Compound	Space group	Functional	Remark	Average volume per atom [Å³/atom]	experiment
monoclinic NiP2	-	vdW-DF-cx	-	14.4	volume 14.59 Å³/atom (diffraction)
AgSbO3	Fd-3m	optB86b-vdW	-	13.9	volume 13.44 Å³/atom (298 K, diffraction)
Heusler Ni2TiSn	-	r2SCAN+rVV10	-	13.8	volume 14.11 Å³/atom (diffraction)
rock-salt RbBr	-	DFT-LDA	-	37.1	volume 40.65 Å³/atom (diffraction)
La1 Os4 Sb12	Im-3	LAK	-	25.3	-
Gd1 Si1	Pnma	r2SCANh	-	22.3	volume 22.12 Å³/atom (diffraction)
Ir1 S2	Pnma	OFR2	-	16.7	volume 16.54 Å³/atom (diffraction)
B1 Li2 Pd3	P4332	revPBE	-	13.5	volume 12.83 Å³/atom (diffraction)
C15 HfMo2	-	DFT (PBE)	-	18.1	volume 17.90 Å³/atom (diffraction)
Ca2MgSi2O7	P-421m	revTPSS	-	12.9	volume 12.81 Å³/atom (diffraction)
Ti4Ni2O	Fd-3m	AM05	-	12.5	volume 12.98 Å³/atom (diffraction)
Bi4 Ge1 Te7	P-3m1	RPBE	it relaxed far from the starting structure	42.5	-
chalcopyrite CuGaTe2	I-42d	HSE06+D3	-	26.2	-
Cs1 I1 O3	R3m	revPBE+D3	-	21.7	volume 20.37 Å³/atom (296 K, diffraction)
erlichmanite (OsS2)	-	HSEsol	-	14.4	volume 14.79 Å³/atom (diffraction)
hcp Dy	P63/mmc	MS2	-	30.4	volume 31.52 Å³/atom (diffraction)
Ni2SiO4 spinel	-	r2SCAN+rVV10	-	9.2	volume 9.30 Å³/atom (293 K, diffraction)
O13 V6	C2/m	vdW-DF2	-	12.2	volume 11.49 Å³/atom (diffraction)
β-CoAl	-	r2SCAN+D4	-	11.3	-
wurtzite CdS	-	revPBE+D3	-	24.9	volume 25.12 Å³/atom (diffraction)
Ca1 O6 V2	C2/m	DFT (r2SCAN)	-	14.2	-
B2 RuGa	Pm-3m	HSE06+D3	-	12.9	volume 13.64 Å³/atom (diffraction)
LiYF4	I41/a	HSEsol	-	11.7	volume 11.93 Å³/atom (diffraction)
Cu1 La1 O1 S1	P4/nmm	BLYP	-	18.2	volume 17.00 Å³/atom (diffraction)
B1 YbTe	-	revTPSS	-	29.6	volume 32.31 Å³/atom (diffraction)
Mn1 Pd1	Pm-3m	optB88-vdW	-	14.5	volume 15.63 Å³/atom (diffraction)
beta-pyrochlore CsOs2O6	-	BEEF-vdW	-	15.1	-
B2 C1 Ni2 Tm1	I4/mmm	HSE06+D3	-	10.1	-
wulfenite (PbMoO4)	I41/a	DFT (r2SCAN)	-	15.0	volume 14.88 Å³/atom (diffraction)
Ga1 S9 Sb1 Tb4	Aea2	DFT (PBEsol)	-	21.3	volume 21.94 Å³/atom (293 K, diffraction)
monoclinic Al2Mo3O12	-	PBE0	-	15.4	-
Ag2 Rb1 S4 Sb1	P3221	DFT (r2SCAN)	-	26.9	volume 26.49 Å³/atom (diffraction)